{"formula": "rutile-type cobalt(II) fluoride", "xc": "LDA", "min. optical phonon freq. at Γ (imag. as negative) [cm⁻¹]": 42.84}
{"formula": "ordered Al2Ge0.5Si0.5S5", "sg": "Pmn21, No. 31", "case": "ε_biax = +1.6% in the (001) plane, all other strains zero", "xc": "PBE", "remark": "doubtful", "harmonic mean of the directional hole effective masses [mₑ]": 1.549}
{"formula": "ZrHf3Si4", "sg": "Pm", "case": "on the lattice of ZrTi3Si4", "xc": "PBE", "mean nearest-neighbour distance [Å]": 2.511, "average Hf-site bond length (7 nearest neighbors) [Å]": 2.676}
{"formula": "MgTiO3", "sg": "C2/m", "case": "+3% biaxial strain in the (001) plane", "xc": "PBE", "harmonic mean of the directional hole effective masses [mₑ]": 2.989}
{"formula": "Co-Pd compound Co3Pd", "sg": "C2/m, No. 12", "case": "-1.5% biaxial strain parallel to (001)", "xc": "MACE-MPA-0 (machine-learned potential)", "atomic volume [Å3/atom]": 12.0}
{"formula": "Co-Pt-Cu compound CoPtCu", "sg": "P3m1, No. 156", "case": "-0.8% biaxial strain parallel to (0001)", "xc": "PBEsol", "net magnetization [μB/atom]": 0.63}
{"formula": "In2SSe2", "sg": "P-3m1, No. 164", "xc": "r2SCAN+D3(BJ)", "remark": "doubtful", "harmonic mean of the directional hole effective masses [mₑ]": 0.376}
{"formula": "CuFeOTe", "sg": "P4/nmm, No. 129", "xc": "rev-vdW-DF2", "net magnetization [μB/atom]": 0.87}
{"formula": "wurtzite gallium arsenide", "experiment": "GaAs (F-43m): volume = 22.59 Å³/atom (diffraction)", "xc": "PBE", "atomic volume [Å3/atom]": 23.7}
{"formula": "ordered In0.5Al0.5N", "sg": "Cm, No. 8", "xc": "PET-MAD-S 1.6+D3(BJ) (machine-learned potential)", "atomic volume [Å3/atom]": 12.7}
{"formula": "tungsten disulfide (WS2)", "sg": "Fd-3m, No. 227", "experiment": "WS2 (2H, P63/mmc): band gap = 1.35 eV (bulk)", "xc": "HSE06", "calculated band gap [eV]": 0.00}
{"formula": "tungsten molybdenum carbide WMo6C7", "sg": "Cm, No. 8", "xc": "PBE", "shortest bond length from W to its first coordination sphere [Å]": 2.197, "distance from W to its farthest first-shell neighbor [Å]": 2.202}
{"formula": "shandite-type Pd3Pb2S2", "case": "+2% axial strain in the [11-20] direction", "xc": "PBE", "E(ε) − E(0) [meV per atom]": 1.111, "axial stress under uniaxial loading (tensile positive) [GPa]": 0.808}
{"formula": "Ti-Mn-Al compound TiMn4Al8", "sg": "I4/mmm, No. 139", "case": "[110]–[001] shear strain: +2.25%", "xc": "PBE", "mean nearest-neighbour distance [Å]": 2.526, "shortest bond length from Mn to its first coordination sphere [Å]": 2.439, "distance from Mn to its farthest first-shell neighbor [Å]": 2.601}
{"formula": "Zn2SSe", "sg": "Cm", "xc": "LDA", "calculated band gap [eV]": 1.47}
{"formula": "Ga2AlPAs2", "sg": "Pm, No. 6", "xc": "PBE", "aggregate compressional wave velocity V_P [km s⁻¹]": 5.449, "transverse wave speed c_T in a polycrystalline solid [km s⁻¹]": 3.199, "θ_D^el [K]": 373.1}
{"formula": "InZnSiN3", "sg": "Cc, No. 9", "case": "-1.2% biaxial strain parallel to (001)", "xc": "MACE-MPA-0 (machine-learned potential)", "atomic volume [Å3/atom]": 12.0}
{"formula": "tantalum tungsten molybdenum sulfide TaWMo2S8", "sg": "Pmm2, No. 25", "case": "uniaxially strained by +1.6% along [001], zero transverse strain", "xc": "GFN1-xTB (tight binding)", "calculated band gap [eV]": 0.00}
{"formula": "yttrium indium aluminum nitride YInAl2N4", "sg": "P2/m, No. 10", "xc": "HSE06@PBE", "calculated band gap [eV]": 2.60}
{"formula": "NiBi2SiO6", "sg": "R3, No. 146", "xc": "PBE+U", "highest spin magnetic moment among all atomic sites [μ_B]": 1.779}
{"formula": "iron cobalt nickel silicide Fe2Co6NiSi3", "sg": "I4/mmm, No. 139", "xc": "vdW-DF-cx", "net magnetization [μB/atom]": 0.99}
{"formula": "Co-Pt-Ni compound Co2PtNi", "sg": "Cmmm, No. 65", "case": "lattice parameters set to Co2PtPd values", "xc": "LDA", "density of states within about 0.2 eV of the Fermi energy [states/eV per atom]": 1.420, "average v_F [10⁵ m/s]": 2.621, "spin polarization ratio near the Fermi energy [%]": -74.73, "highest spin magnetic moment among all atomic sites [μ_B]": 1.805}
{"formula": "YGaAs2", "sg": "P3m1", "case": "at 4 GPa", "xc": "PBE+rVV10L", "calculated minimum vertical band gap [eV]": 0.662}
{"formula": "LuIn3", "sg": "Pm-3m", "xc": "PBEsol", "remark": "without LO-TO splitting", "top zone-centre optical mode [cm⁻¹]": 144}